Sr2Au (001) surface (Pnnm), d_slab = 9.0 Å | r2SCAN+SOC | electronic density of states near the Fermi level (within about 0.2 eV) 0.628 states/eV per atom
HfZrVTe4Se2 (P1) | r2SCAN+D3(BJ) | net magnetic moment μ 0.16 μ_B/atom
Co2ZrGe2 (I4/mmm), (100) surface, 7.5 Å film | HSE (remark: doubtful: it includes the strain energy of another functional's geometry) | surface energy σ 2.41 J m-2
Li2CuO2 (lithium cuprate) (C2/m), substitutional Mg impurity at the Li site, on 1 of 12 sublattice sites | PBE0 | calculated electronic gap between occupied and empty levels 0.000 eV | net μ_spin per cell 5 μ_B | largest atomic spin magnetic moment 0.653 μ_B
TaVCrC2 (11-20) surface (R3m), d_slab = 5.9 Å | HSE | electronic density of states near the Fermi level (within about 0.2 eV) 0.249 states/eV per atom | near-EF spin polarization -20.64 % | largest atomic spin magnetic moment 2.220 μ_B
CaMgAuIn (010) surface (Cmc21), d_slab = 10.4 Å | GGA-PBEsol | electronic density of states near the Fermi level (within about 0.2 eV) 0.544 states/eV per atom
GaB3N2P2 (Cm), neutral Ga on the P site (next to 3 B), 32-atom cell, chemical potentials of the pure elements | MS-B86bl (remark: doubtful: it includes the strain energy of another functional's geometry) | formation energy E_f 1.43 eV
Y3RuGa3Ge2 (10-10) surface (P-62m), d_slab = 11.9 Å | WC | electronic density of states near the Fermi level (within about 0.2 eV) 0.482 states/eV per atom
CuNb2O6 (copper niobate) (P-1) | r2SCAN+D3(BJ) (remark: not the ground state; doubtful) | CBM effective mass 2.20 m_e
InAl4P4As (010) surface (Imm2), d_slab = 7.9 Å | MACE-MPA-0 (machine-learned potential) | surface energy σ 0.70 J m-2
FrCuAs (010) surface (C2/m), d_slab = 8.3 Å | PET-MAD-S 1.6 (machine-learned potential) | surface energy σ 0.69 J m-2
Cu4PdO8 (F-43m) | r²SCAN | electronic density of states near the Fermi level (within about 0.4 eV) 0.465 states/eV per atom | near-EF spin polarization 51.14 % | shear modulus (VRH average) 31.82 GPa | isotropic Young's modulus in the Voigt–Reuss–Hill (VRH) scheme 88.19 GPa | C11 154.7 GPa | C12 115.4 GPa
Y2Pt3ZnGa4 (C222), substitutional Ni impurity at the Pt site (4-fold site), on 1 of 9 sublattice sites | r²SCAN | lattice constant a 6.021 Å | b lattice parameter 5.774 Å | unit-cell edge length c 10.44 Å | average distance from the dopant site to its 4 nearest neighbors 2.410 Å | relative change in volume per atom -1.014 %
Sc3Pd2Cu (P-3m1) | r²SCAN | lattice constant a 4.632 Å | unit-cell edge length c 11.37 Å | crystal density 6.467 g cm⁻³ | mean nearest-neighbor separation 2.825 Å | shortest interatomic distance d_min 2.817 Å
alpha-iron disilicide, substitutional Mn impurity at the Si site, on 1 of 16 sublattice sites | GGA-PBEsol | substitution energy E_sub 1.07 eV
Sr2InAs2 (Cmc21), (100) surface, 8.6 Å film | r²SCAN | ionization potential (IP) 3.75 eV
Ti8Ta6Al (R-3), (10-11) surface, 11.8 Å film | SG4 (remark: doubtful: it includes the strain energy of another functional's geometry) | surface energy σ 2.52 J m-2
Rb5Cl4I (100) surface (C2/m), d_slab = 20.5 Å | GGA-PBEsol | CBM depth below vacuum 1.08 eV
Sn4OF6 (001) surface (P212121), d_slab = 8.0 Å | SevenNet-l3i5 (machine-learned potential) | surface energy σ 0.14 J m-2
ScVFe2 (P4/mmm), (110) surface, 10.3 Å film | r²SCAN | calculated band gap 0.00 eV
Zr2SnPtSe8 (P3m1) | B3LYP | calculated largest eigenvalue gap in the neighborhood of the Fermi level 0.987 eV | calculated electronic gap between occupied and empty levels 0.987 eV
Ba3SrO4 (Amm2) | GGA-PBEsol (remark: doubtful: two programs disagree under PBEsol) | mean atomic volume 25.3 Å3/atom
GaAl5N5P (R3), substitutional Ge impurity at the Al site (site 1 of 3), on 1 of 10 sublattice sites | MACE-MPA-0+D3(BJ) (machine-learned potential) | substitution energy E_sub 2.89 eV
LaZnSi (Cmcm) | PET-OMAD-S (machine-learned potential) | mean atomic volume 21.6 Å3/atom
RbK2LaBr6 (R3), neutral La vacancy, periodic cell with 40 atoms | PBEsol+SOC | net μ_spin per cell 2.953 μ_B | largest atomic spin magnetic moment 0.350 μ_B | maximum magnitude of the site-projected orbital moment 0.013 μ_B
Fe3CoRh4As8 (Cm) | r²SCAN | mean atomic volume 14.4 Å3/atom
PtSiS (100) surface (Pca21), d_slab = 11.5 Å | HSE (remark: doubtful: the k-points may have missed a band edge, or a crossing of bands) | CBM depth below vacuum 4.65 eV
BaPdGeSi2 (100) surface (I4mm), d_slab = 4.4 Å | optPBE-vdW (remark: doubtful) | electronic density of states near the Fermi level (within about 0.2 eV) 0.534 states/eV per atom
MgAg2GeSe4 (100) surface (I-4), d_slab = 5.9 Å | r²SCAN | calculated lowest direct bandgap 2.219 eV
Fe3Si (Fm-3m) | HSE | electronic density of states near the Fermi level (within about 0.4 eV) 0.584 states/eV per atom | near-EF spin polarization -61.15 % | largest atomic spin magnetic moment 2.918 μ_B; vs experimental value: ordered moment 2.2 μB (for Fe)
KIrSe2 (R-3m) | DFT-LDA (remark: doubtful: it includes the strain energy of another functional's geometry) | formation energy from the elements -0.66 eV/atom
RbLaTl2I6 (R3) | r²SCAN | lattice constant a 8.785 Å | unit-cell edge length c 22.86 Å